crystal & space group & case & theory & remark & highest-frequency Γ mode without LO–TO splitting [cm⁻¹] & experiment \\
\hline
TaP & P-6m2, #187 & - & GGA-PBE & without LO-TO splitting & 358 & TaP (I41md): highest zone-centre phonon = 411 cm⁻¹ (single crystal, Raman at room temperature) \\
Sc3YIn2Ga3P9 & P31m, #157 & - & MACE-MPA-0 (machine-learned potential) & without LO-TO splitting & 295 & - \\
CaAl2Si2 & P-3m1, #164 & - & GGA-PBEsol & without LO-TO splitting & 389 & - \\
NaSbTe2 & R-3m & +3.6% uniaxial strain along [0001] & CHGNet 0.3.0 (machine-learned potential) & without LO-TO splitting & 108 & - \\
tetragonal perovskite BaTiO3 & - & (100) in-plane biaxial strain of +1%, no out-of-plane cell relaxation & r2SCAN meta-GGA & without LO-TO splitting & 567 & unstrained BaTiO3 (P4mm): highest zone-centre phonon = 515 cm⁻¹ (single crystal, Raman) \\
BeCdZnTe3 & P3m1, #156 & - & SevenNet-0+D3(BJ) (machine-learned potential) & without LO-TO splitting & 431 & - \\
BaAl2HfO6 & I-42m, #121 & - & SevenNet-0 (machine-learned potential) & without LO-TO splitting & 687 & - \\
W2CoAg & Pmmm, #47 & - & MACE-MPA-0 (machine-learned potential) & without LO-TO splitting & 192 & - \\
TiPd6Ge3Si3 & P3m1 & - & MACE-MPA-0 (machine-learned potential) & not the ground state; without LO-TO splitting & 377 & - \\
Mg3HgSTe3 & Pmm2 & - & GGA-PBEsol & without LO-TO splitting & 338 & - \\
PbTi3O8 & Cmmm, #65 & - & GGA-PBEsol & without LO-TO splitting & 757 & - \\
ordered InGa0.5Al0.5S3 & Cm, #8 & - & MACE-MPA-0+D3(BJ) (machine-learned potential) & without LO-TO splitting & 374 & - \\
ordered Sn0.25Si0.75C & P-43m, #215 & +1% isotropic strain within the (111) plane & GGA-PBEsol & without LO-TO splitting & 768 & - \\
NaFeAs & P4/nmm & +2% uniaxial strain along [001] & PET-OMat-S (machine-learned potential) & without LO-TO splitting & 274 & unstrained NaFeAs (P4/nmm): highest zone-centre phonon = 281 cm⁻¹ (single crystal, polarised Raman scattering) \\
NaBiSSe & I41md, #109 & - & GGA-PBE & doubtful; without LO-TO splitting & 212 & - \\
C & - & 2D form, biaxial in-plane strain ε = +2.4% & SCC-DFTB+LJ (tight binding) & without LO-TO splitting & 1590 & - \\
TaAs & I41md, #109 & -2.25% isotropic strain within the (001) plane & GGA-PBE & without LO-TO splitting & 262 & unstrained TaAs (non-centrosymmetric body-centred tetragonal, I41md): highest zone-centre phonon = 260.9 cm⁻¹ (single crystal, 300 K, polarized Raman scattering) \\
4H-SiC & P63mc, #186 & (0001) in-plane biaxial strain of +2.25%, no out-of-plane cell relaxation & PET-OMat-S (machine-learned potential) & without LO-TO splitting & 868 & unstrained SiC (3-layer polytype, F-43m): highest zone-centre phonon = 795 cm⁻¹ (Raman) \\
IrCo3Si4 & R3, #146 & +2% [0001] uniaxial strain, lateral dimensions fixed & SevenNet-0 (machine-learned potential) & without LO-TO splitting & 374 & - \\
WSe3 & Pm-3m & - & GGA-PBE & without LO-TO splitting & 228 & - \\
wurtzite InSb & - & - & GGA-PBE & without LO-TO splitting & 168 & InSb (zinc blende, F-43m): highest zone-centre phonon = 180 cm⁻¹ (Raman spectroscopy) \\
Hf3NbAlSi3 & Pm & - & PET-OMAD-S (machine-learned potential) & without LO-TO splitting & 430 & - \\
2H-GaP & - & (0001) in-plane biaxial strain of +3%, no out-of-plane cell relaxation & GGA-PBE & without LO-TO splitting & 338 & unstrained GaP (F-43m): highest zone-centre phonon = 364.8 cm⁻¹ (far-infrared ellipsometry) \\
ordered BaAl0.25Ga0.75SiH & P3m1, #156 & lattice fixed to that of Sr4AlGa3Si4H4 & GGA-PBEsol & without LO-TO splitting & 1248 & - \\